Q: What does vdW-DF3-opt2 give for Ba₃Ti₃PO₈ in P1 (dopants on mutually distant sites)?
A: The calculated widest DOS gap near the Fermi level E_F is 0.957 eV and the calculated electronic gap between occupied and empty levels is 0.957 eV.

Task: estimate the PBE0 result for hexagonal Na3P in P63/mmc.
Answer: calculated widest DOS gap near the Fermi level E_F 1.760 eV and calculated electronic gap between occupied and empty levels 1.760 eV

Task: estimate the HSE06 result for Hg substituting for Zn in CdZnSeTe in I212121 (1 in 8).
Answer: calculated widest DOS gap near the Fermi level E_F 1.392 eV and calculated electronic gap between occupied and empty levels 1.392 eV

Task: estimate the PBEsol result for titanite-type CaGe2O5 in C2/c.
Answer: calculated widest DOS gap near the Fermi level E_F 2.698 eV and calculated electronic gap between occupied and empty levels 2.698 eV

Q: What does PBEsol give for KRhSe2 in R-3m?
A: The calculated widest DOS gap near the Fermi level E_F is 0.683 eV and the calculated electronic gap between occupied and empty levels is 0.683 eV.

Q: What does r2SCAN give for V_N[0] (site 7 of 8) in InGa₆AlN₈ in P3m1 (simulation box of 48 atoms) (remark: doubtful: the moment doesn't fit the electron count, so bands are partly filled on this k-mesh)?
A: The calculated widest DOS gap near the Fermi level E_F is 1.274 eV and the calculated electronic gap between occupied and empty levels is 0.000 eV.

Q: What does HISS give for P substituting for As in Ag2CuAsSe4 in I-4 (1 in 5) (remark: doubtful)?
A: The calculated widest DOS gap near the Fermi level E_F is 1.297 eV.

Task: estimate the HSE06 result for Sn₃O₄ in P2₁/c.
Answer: calculated widest DOS gap near the Fermi level E_F 2.484 eV and calculated electronic gap between occupied and empty levels 2.484 eV
When Sn3O4 (P21/c) is measured, the band gap is 2.46 eV (powder, nanostructure, UV-vis diffuse reflectance).

Q: What does SCAN+rVV10 give for Se_O (site 1 of 2) in La₃LuO₆ in R-3 (1/24 substitution)?
A: The calculated widest DOS gap near the Fermi level E_F is 3.645 eV and the calculated electronic gap between occupied and empty levels is 3.645 eV.

Q: What does HSE06 give for Si_C in LiCO₂ in P2₁/c (6.25% Si-doped) (remark: doubtful: the cell isn't fully relaxed)?
A: The calculated widest DOS gap near the Fermi level E_F is 5.276 eV and the calculated electronic gap between occupied and empty levels is 5.276 eV.

Q: What does HSE12s give for BiTaO₄ in P-1?
A: The calculated widest DOS gap near the Fermi level E_F is 4.404 eV and the calculated electronic gap between occupied and empty levels is 4.404 eV.
Experimentally, it has a band gap of 2.77 eV (powder, UV-visible diffuse reflectance).

Task: estimate the r2SCAN result for a neutral In vacancy in InMn2GaO6 in R3 (40-atom cell).
Answer: calculated widest DOS gap near the Fermi level E_F 0.244 eV and calculated electronic gap between occupied and empty levels 0.000 eV

Task: estimate the evGW@r²SCAN result for S substituting for O (site 2 of 7) in Pb4Zr3TiO12 in Cm (8.33% S).
Answer: calculated widest DOS gap near the Fermi level E_F 3.346 eV and calculated electronic gap between occupied and empty levels 3.346 eV

Task: estimate the PBEsol result for V_O[0] (next to 2 Ge and 1 Hf) in Hf₂TiGeO₈ in P2/m (simulation box of 24 atoms).
Answer: calculated widest DOS gap near the Fermi level E_F 1.026 eV and calculated electronic gap between occupied and empty levels 0.469 eV

Q: What does HSE06@PBE give for Hᵢ[0] in KH in Fm-3m (simulation box of 32 atoms)?
A: The calculated widest DOS gap near the Fermi level E_F is 2.947 eV, the calculated electronic gap between occupied and empty levels is 1.174 eV, the total spin magnetic moment of the cell is 1 μ_B and the largest atomic spin magnetic moment is 0.031 μ_B.

Task: estimate the HSE06 result for Mo_Zn in Zn₂SiO₄ in I-42d (1/16 substitution).
Answer: calculated widest DOS gap near the Fermi level E_F 2.558 eV, calculated electronic gap between occupied and empty levels 1.204 eV and total spin magnetic moment of the cell 4 μ_B
Experimentally, undoped Zn2SiO4 (willemite, R-3) has a band gap of 5.4 eV.